According to LDA, Mg4AgAl (I422) has a density of states within about 0.2 eV of the Fermi energy of 0.419 states/eV per atom.
At the PBEsol level, In2SnTe (#122) (remark: without LO-TO splitting) shows a highest phonon wavenumber at q = 0 (without LO–TO splitting) of 192 cm-1.
According to r2SCAN, Ba2Ca6La3Sr (#107) ((110) biaxial strain, ε = -1.5%) has an average volume per atom of 45.4 Å^3/atom.
According to MS-B86bl, CaZn2Ag2 (I4/mmm) has an average volume per atom of 20.4 Å^3/atom.
At the LDA level, Li2SSnTe2 (#156) shows an average volume per atom of 22.1 Å^3/atom.
According to HSE06, CoGaNi2 (#123) (remark: doubtful; without LO-TO splitting) has a highest phonon wavenumber at q = 0 (without LO–TO splitting) of 274 cm-1.
At the r2SCAN level, BeSe2Zn (#122) shows a highest Γ-point phonon frequency of the simulation cell of 512.4 cm-1.
At the PBEsol level, AlHgScZn (#216) shows a lowest zone-centre optic mode frequency (negative when imaginary) of 110.4 cm-1.
According to HSE06, chalcopyrite GeMgP2 has an enthalpy of formation of -0.38 eV/atom.
At the PET-OMAD-S (machine-learned potential) level, wurtzite InAs (P63mc) shows a bulk elastic modulus of 52 GPa. Measurements on InAs (F-43m) find a bulk modulus of 61 GPa.
At the r2SCAN level, AlAu2InSe4 (#82) (lattice parameters set to Ag2InAlSe4 values) shows an average nearest-neighbor distance of 2.502 angstrom and an average Au-site bond length (4 nearest neighbors) of 2.637 angstrom.
At the PET-MAD-S 1.6 (machine-learned potential) level, HfRuZnZr (#139) shows an enthalpy of formation of -0.46 eV/atom.
According to MACE-MPA-0 (machine-learned potential), In2Te5 (#87) has an enthalpy of formation of -0.25 eV/atom. Experimentally, In2Te5 (phase not stated) has a formation enthalpy of -175.3 kJ/mol, or -0.2596 eV/atom (298.15 K).
According to N12, Cs2I2KNaO (#71) ((001) biaxial strain, ε = -1.2%) has a ⟨ε∞⟩ of 3.136 and a long-wavelength refractive index n∞ averaged over polarisation directions of 1.771.
At the HSE06 level, O3W (#221) ((111) biaxial strain, ε = +3.6%) shows a calculated E_gap of 1.60 eV. In experiments on O3W (P21/c), the band gap is 2.8 eV (n-type).
At the PET-MAD-S 1.6+D3(BJ) (machine-learned potential) level, BaAl2S4 (Cccm) shows an isotropic shear modulus μ (Hill approximation) of 22.30 GPa, an aggregate Young's modulus Y (VRH) of 55.97 GPa, a Poisson's ratio (Voigt–Reuss–Hill average) of 0.255, a vL (polycrystal) of 4.757 km/s, a S-wave velocity of the polycrystalline material of 2.729 km/s and a ΘD (elastic) of 307.4 K.
According to PBEsol, AgInSe2 (#156) has an enthalpy of formation of -0.29 eV/atom. When AgInSe2 (I-42d) is measured, the formation enthalpy is -241.8 kJ/mol.
According to TPSSh, BGa2P3 (#156) has a calculated E_gap of 1.52 eV.
According to PBEsol, Sc6SiGe2Se3 (C2/m) has a vL (polycrystal) of 5.491 km/s, a S-wave velocity of the polycrystalline material of 3.084 km/s and a ΘD (elastic) of 376.6 K.
According to MACE-MPA-0 (machine-learned potential), Pt2RuSc3 (#123) has an average volume per atom of 17.3 Å^3/atom.
According to r2SCAN, WAl3 (Pm-3m) has a volumetric mass density of 7.344 g cm⁻³, an average nearest-neighbor distance of 2.766 angstrom, a lattice parameter a of 3.912 angstrom and an average W-site bond length (12 nearest neighbors) of 2.766 angstrom.
According to EAM (force field), Cu3Pd (#139) (remark: without LO-TO splitting) has a highest phonon wavenumber at q = 0 (without LO–TO splitting) of 252 cm-1.
At the HSE06 level, MgZn2CdS3Se (Cm) shows a calculated E_gap of 2.58 eV.
According to HSE06, Ge2Pt (#58) has an average volume per atom of 17.5 Å^3/atom. In the lab, Ge2Pt (Pnnm) shows a volume of 17.39 Å³/atom (diffraction).
At the MACE-MPA-0 (machine-learned potential) level, BiLaZr (#129) (remark: without LO-TO splitting) shows a highest phonon wavenumber at q = 0 (without LO–TO splitting) of 145 cm-1.
At the MACE-MPA-0 (machine-learned potential) level, Ag2BaS4Sn (#23) (uniaxial [010] strain of -3.6%) shows an average volume per atom of 25.6 Å^3/atom. Measurements on unstrained Ag2BaS4Sn (I222) find a volume of 24.78 Å³/atom (diffraction).
According to TPSS, Fe4GeSi3 (#229) (remark: doubtful) has a density of states within about 0.4 eV of the Fermi energy of 0.430 states/eV per atom.
According to r2SCAN, CaCdK2P2 (#115) has a calculated lowest direct band-gap energy E_dir of 1.424 eV.
According to PBEsol, SbRh3 (Pm-3m) (+2.4% biaxial strain in the (001) plane) has a lowest zone-centre optic mode frequency (negative when imaginary) of 102.0 cm-1.
At the PBEsol level, HfIrLiSn (#216) shows an enthalpy of formation of -0.76 eV/atom.
At the BLYP level, Pd2AgAu (P2/m) shows a density of states within about 0.4 eV of the Fermi energy of 0.638 states/eV per atom.
According to PBEsol, CaRh2Y (#123) has a bulk elastic modulus of 92 GPa.